Simulation summary

AlGaO6V2 (space group R3)
functional: DFT (PBEsol)
lattice constant a: 4.909 Å
lattice constant c: 13.69 Å
density: 5.137 g/cm³
mean distance to the nearest neighbour: 1.905 Å

SnSb (space group Pmna), -3% biaxial strain in the (001) plane
functional: DFT (PBE)
volume: 28.8 Å³ per atom
observed: unstrained SnSb (Fm-3m): volume 28.79 Å³/atom (diffraction)

WCo7 (space group Pmm2)
functional: DFT-LDA
calculated band gap: 0.00 eV

CuMn2Ni (space group R3m)
functional: r2SCAN meta-GGA
lattice constant a: 2.463 Å
lattice constant c: 24.43 Å
density: 9.008 g/cm³
mean distance to the nearest neighbour: 2.410 Å
shortest distance from Ni to its first shell of neighbours: 2.463 Å
longest distance from Ni to its first shell of neighbours: 2.514 Å

NaIn (space group Fd-3m)
functional: MACE-MPA-0 (machine-learned potential)
formation energy: -0.15 eV per atom

Ba2NbO6Sc (space group P4/mmm), -3% biaxial strain in the (001) plane, other dimensions held
functional: DFT (PBEsol)
energy relative to the unstrained cell: 35.70 meV/atom
mean in-plane stress, positive in tension: -14.68 GPa

Co3GeSi2Ti3 (space group P-6)
functional: CHGNet 0.3.0 (machine-learned potential)
volume: 13.3 Å³ per atom

BiRuTi (space group P-62m), at 2 GPa
functional: DFT (PBEsol)
lattice constant a: 6.778 Å
lattice constant c: 4.109 Å
density: 10.91 g/cm³
mean distance to the nearest neighbour: 2.707 Å
mean distance from the Ti site to its 15 nearest neighbours: 3.164 Å